First-principles data

We ran HSE06 on Cs2AuCuTe2 (space group C2/m) and found that its E_f is -0.80 eV per atom.
When V5Cu (space group P4/mmm) is calculated with HSE06, the E_f is 0.08 eV per atom.
We ran HSE06+D3(BJ) on HfTi2Se6 (space group P-31c) (remark: doubtful: it includes the strain energy of another functional's geometry) and found that its E_f is -1.34 eV per atom.
When SiSbTe3 (space group P1) is calculated with PET-OMat-S (machine-learned potential) (remark: doubtful: it includes the strain energy of another functional's geometry), the E_f is -0.01 eV per atom.
Measurements on PdTe (P63/mmc) find a formation enthalpy of -9 kcal/mol (298 K). When kotulskite (palladium monotelluride) (space group P63/mmc) is calculated with LDA (remark: doubtful: it includes the strain energy of another functional's geometry), the E_f is -0.31 eV per atom.
When LiTiRhGe (space group F-43m) is calculated with PET-OMAD-S (machine-learned potential), the E_f is -0.73 eV per atom.
Experiment gives CrAl4 (ε) a formation enthalpy of -85.9 kJ/mol, or -0.178 eV/atom. When CrAl4 (space group I4/m) (spins ferromagnetic) is calculated with r2SCAN (remark: doubtful: it relaxed to a cell whose proportions differ from the given one's by over 8%), the E_f is -0.09 eV per atom.
When La2RhIn4Ge2 (space group I4/mmm) is calculated with HSE06, the E_f is -0.70 eV per atom.
When TaNb3C2N2 (space group P3m1) is calculated with MACE-MPA-0 (machine-learned potential), the E_f is -0.61 eV per atom.
When Zr2Au4Zn3 (space group C2/m) is calculated with vdW-DF3-opt1 (remark: doubtful: it includes the strain energy of another functional's geometry), the E_f is -0.40 eV per atom.
When Ru2VO6 (space group P42/mnm) is calculated with r2SCAN, the E_f is -1.63 eV per atom.
When BeAg2PbSe4 (space group I-4) is calculated with r2SCAN, the E_f is -0.37 eV per atom.
We ran HSE06 on MoCo2NiSi5 (space group Cm) (remark: doubtful: it includes the strain energy of another functional's geometry) and found that its E_f is -0.28 eV per atom.
We ran PET-OMat-S (machine-learned potential) on MoV2N (space group P4/nmm) and found that its E_f is -0.34 eV per atom.
We ran r2SCAN on PbZnTe2 (space group C2/m) and found that its E_f is -0.37 eV per atom.
When MnTiSb2 (space group P-3m1) is calculated with AM05 (remark: doubtful: it includes the strain energy of another functional's geometry), the E_f is -0.19 eV per atom.
We ran MACE-MPA-0 (machine-learned potential) on Cu2MgSnSTe3 (space group Cm) and found that its E_f is -0.39 eV per atom.
We ran PBEsol on Pb3SnHgS5 (space group R3m) and found that its E_f is -0.43 eV per atom.
When Cu3AgO4 (space group Cmmm) is calculated with HSE06 (remark: doubtful: it includes the strain energy of another functional's geometry), the E_f is -0.23 eV per atom.
When Ta8GaP3 (space group P422) is calculated with r2SCAN, the E_f is -0.58 eV per atom.
We ran PBEsol on CoFeBi2O8 (space group Cmmm) and found that its E_f is -0.98 eV per atom.
In experiments on Pt2Al3 (P-3m1), the formation enthalpy is -475 kJ/mol (quoted from the de Boer and Pretorius compilations). When Pt2Al3 (space group P-3m1) is calculated with vdW-DF3-opt1, the E_f is -1.00 eV per atom.
We ran PBEsol on Mn2NbVO8 (space group P2/m) and found that its E_f is -2.21 eV per atom.
We ran vdW-DF-C09 on CuAgPtNiAl4 (space group Pmmm) (remark: doubtful: it includes the strain energy of another functional's geometry) and found that its E_f is -0.47 eV per atom.
We ran PBEsol on PbGe14Si (space group P3m1) and found that its E_f is 0.07 eV per atom.
When Sc3VN4 (space group P2/c) is calculated with PBEsol, the E_f is -1.85 eV per atom.
When Hf3Ru4Sb (space group R-3m) is calculated with r2SCAN, the E_f is -0.71 eV per atom.
We ran SevenNet-l3i5 (machine-learned potential) on CdSnSTe (space group R3m) and found that its E_f is -0.35 eV per atom.
We ran MACE-MPA-0 (machine-learned potential) on AgCu2AsTe3S (space group Cm) and found that its E_f is -0.08 eV per atom.
When Co2Zn2CdSn (space group Amm2) is calculated with r2SCAN, the E_f is 0.09 eV per atom.
Measurements on SnTe (Fm-3m) find a formation enthalpy of -60.7 kJ/mol (298 K). When zinc-blende tin telluride is calculated with MS-B86bl, the E_f is 0.01 eV per atom.
When HfTaSi4C6 (space group Cm) is calculated with SG4, the E_f is 0.01 eV per atom.